(NH4)2NaAlF6 (Fm-3m): calculated and measured properties

Volume
- calculated, DFT (r2SCAN): 8.13 Å³/atom
- experiment: 8.07 Å³/atom (295 K, diffraction)